First-principles data

| formula | symmetry | case | functional | remark | result | experiment |
|---|---|---|---|---|---|---|
| trigonal GeSiCSn | P3m1, No. 156 | - | rev-vdW-DF2 | - | atomic volume 18.8 Å3/atom | - |
| antifluorite Li2Se | Fm-3m, No. 225 | +1.5% biaxial strain in the (110) plane | SevenNet-l3i5 (machine-learned potential) | - | strain energy 1.851 meV atom⁻¹; mean in-plane normal stress in the tension-positive convention 1.043 GPa | - |
| Sn2GeSi | Pmm2 | +1% biaxial strain in the (001) plane | DFT-LDA | - | atomic volume 27.2 Å3/atom | - |
| monoclinic HfTiCN | Cm, No. 8 | - | PET-MAD-S 1.6 (machine-learned potential) | without LO-TO splitting | maximum zone-center phonon frequency (no LO-TO splitting) 689 cm-1 | - |
| LiBiO2 | P4mm | - | vdW-DF2 | doubtful: it includes the strain energy of another functional's geometry | formation energy from the elements -1.65 eV/atom | - |
| orthorhombic ordered Sn0.5Ge0.5S | Pmn21, No. 31 | - | rVV10 | without LO-TO splitting | maximum zone-center phonon frequency (no LO-TO splitting) 294 cm-1 | - |
| rhombohedral ordered In1.5Al0.5O3 | R-3, No. 148 | R3 order with 12% unlike pairs | GGA-PBE | - | electron effective mass m* 0.19 m_e | - |
| orthorhombic BaH2 | - | - | GGA-PBEsol | - | longest Ba–X distance (X = first-shell neighbor) 2.934 Å | - |
| tetragonal Ta2CaPbO6 | I-42m, No. 121 | - | GGA-PBE | - | atomic volume 13.2 Å3/atom | - |
| trigonal Al2GaIn3N6 | P3m1, No. 156 | +1.6% uniaxial strain along [11-20] | GGA-PBE | - | atomic volume 13.6 Å3/atom | - |
| rhombohedral Ga2ZnRuSc4 | R-3m, No. 166 | -0.75% uniaxial strain along [0001] | PET-OMAD-S (machine-learned potential) | - | atomic volume 17.4 Å3/atom | - |
| HfMoO5 | I4mm | - | CHGNet 0.3.0 (machine-learned potential) | without LO-TO splitting | maximum zone-center phonon frequency (no LO-TO splitting) 913 cm-1 | - |
| cubic Co4NbTi | F-43m, No. 216 | +2.4% biaxial strain in the (111) plane | DFT-LDA | - | net spin moment 0.00 μB per atom | - |
| LiBiO3 | R-3c | - | GGA-PBE | - | elastic modulus C33 155.7 GPa; elastic modulus C44 75.37 GPa | - |
| monoclinic Ti3NbO8 | C2/m, No. 12 | +2.4% biaxial strain in the (001) plane | PET-MAD-S 1.6 (machine-learned potential) | - | strain energy 10.28 meV atom⁻¹; mean in-plane normal stress in the tension-positive convention 6.582 GPa | - |
| spinel Rh2CoO4 | - | - | GGA-PBE | - | atomic volume 11.2 Å3/atom | - |
| orthorhombic Ti2LaKO6 | Amm2, No. 38 | +2% biaxial strain in the (001) plane, other dimensions held | PET-MAD-S 1.6 (machine-learned potential) | - | strain energy 11.37 meV atom⁻¹; mean in-plane normal stress in the tension-positive convention 7.062 GPa | - |
| trigonal Zn2HgBeS4 | P3m1, No. 156 | - | GGA-PBE | - | lowest ω_opt(Γ) (< 0 if imaginary) 33.96 cm-1 | - |
| Hf4AuCuAl6 | C2/m | - | GGA-PBEsol | - | calculated density 9.469 g/cm3; nearest-neighbor distance averaged over all atoms 2.700 Å; length of lattice vector a 8.890 Å; b-axis lattice constant 5.251 Å; unit-cell parameter c 9.089 Å; lattice angle β of the conventional cell 110.0 deg | - |
| WS2 | P63/mmc | +3% shear strain between [11-20] and [0001] | GFN1-xTB (tight binding) | - | directional harmonic mean hole mass ⟨1/m_h*⟩⁻¹ 0.638 m_e; strain energy 0.573 meV atom⁻¹; τ 0.321 GPa | WS2 (single layer, P63/mmc): hole mass = 0.39 m_e (monolayer, film, 300 K, parabolic fit of ARPES bands) |
| orthorhombic AlInPSb | Pmm2, No. 25 | at 2 GPa | GGA-PBEsol | - | length of lattice vector a 5.207 Å; b-axis lattice constant 5.182 Å; unit-cell parameter c 3.118 Å; calculated density 5.813 g/cm3; nearest-neighbor distance averaged over all atoms 2.679 Å; shortest In nearest-neighbour distance 2.650 Å | - |
| Ge3Si7 | Cm | -1.6% uniaxial strain along [010] | GFN1-xTB (tight binding) | - | atomic volume 22.5 Å3/atom | - |
| trigonal ReNb3S4Se4 | P3m1, No. 156 | -1% biaxial strain in the (0001) plane | GFN1-xTB (tight binding) | doubtful: it relaxed to a cell whose proportions differ from the given one's by over 8% | mean density of states in a window of roughly ±0.4 eV centred on E_F 0.936 states/eV per atom; strain energy 0.773 meV atom⁻¹; mean in-plane normal stress in the tension-positive convention -1.025 GPa | - |
| orthorhombic TiSiO4 | Cmmm, No. 65 | +2.4% uniaxial strain along [100] | GGA-PBE | - | lowest ω_opt(Γ) (< 0 if imaginary) -134.8 cm-1 | - |
| tetragonal TiHfPb2O6 | P4/mmm, No. 123 | - | r²SCAN | - | calculated density 9.309 g/cm3; nearest-neighbor distance averaged over all atoms 2.145 Å; length of lattice vector a 4.049 Å; unit-cell parameter c 8.017 Å; mean Hf-site bond distance (CN = 6) 2.045 Å | - |
| rhombohedral AlTiO3 | R3c, No. 161 | - | DFT-LDA | - | atomic volume 9.2 Å3/atom | - |
| CuI | - | two-dimensional crystal | PET-OMat-S (machine-learned potential) | - | lowest ω_opt(Γ) (< 0 if imaginary) 23.48 cm-1 | - |
| rhombohedral ordered In0.8Al0.2As | R3m, No. 160 | +3% shear strain between [0001] and [1-100] | PET-OMAD-S+D3(BJ) (machine-learned potential) | - | strain energy 1.671 meV atom⁻¹; τ 0.664 GPa | - |
| hexagonal Mo3NbTe8 | P-6m2, No. 187 | - | r²SCAN | doubtful: it includes the strain energy of another functional's geometry | formation energy from the elements -0.36 eV/atom | - |
| hexagonal CoSi | P63/mmc, No. 194 | - | GFN1-xTB (tight binding) | - | atomic volume 12.9 Å3/atom | - |
| monoclinic AlGa2In3N6 | Cm, No. 8 | - | r²SCAN | - | directional harmonic mean hole mass ⟨1/m_h*⟩⁻¹ 0.317 m_e | - |
| monoclinic ordered Mg0.5Zn0.5O | C2/m, No. 12 | +3% uniaxial strain along [010] | rigid-ion Morse (force field) | - | strain energy 6.565 meV atom⁻¹; σ (uniaxial, tension positive) 7.387 GPa | - |